First-principles data

ScSb$_{2}$FeO$_{6}$ [R3m, #160] by DFT (PBEsol) -> volumetric mass density 5.305 g/cm^3, mean nearest-neighbour distance 1.977 Å, lattice constant a 5.720 Å, cell parameter along the c axis 14.59 Å, average distance from the Sb site to its 6 nearest neighbors 2.528 Å
PbSiCSn [R3m, #160] by rev-vdW-DF2 -> volumetric mass density 7.279 g/cm^3, mean nearest-neighbour distance 2.389 Å, lattice constant a 3.309 Å, cell parameter along the c axis 52.84 Å, first-shell ⟨d⟩ at the Pb site 3.175 Å
Al6N5P [Cm] by DFT (PBEsol) -> volumetric mass density 3.082 g/cm^3, mean nearest-neighbour distance 1.933 Å, lattice constant a 11.83 Å, unit-cell edge length b 3.237 Å, cell parameter along the c axis 7.676 Å, lattice parameter β (conventional cell) 105.4 °
alpha-zirconium monosilicide [Pnma, #62] by DFT (PBEsol) -> volumetric mass density 5.723 g/cm^3, mean nearest-neighbour distance 2.589 Å, lattice constant a 6.949 Å, unit-cell edge length b 3.774 Å, cell parameter along the c axis 5.279 Å, average distance from the Zr site to its 7 nearest neighbors 2.769 Å; vs measured: density 5.65 g/cm³ (FeB type, x-ray), a = 6.968, b = 3.778, c = 5.291 Å (diffraction, on the paper's own axes)